Formula & Symmetry & Functional & Mean electronic relative permittivity & measured \\
\hline
AlGaN2 & P4/mmm & PBEsol & 6.533 & Al0.5Ga0.5N (alloy, P63mc): electronic permittivity = 4.4 (film, in the basal plane, infrared ellipsometry) \\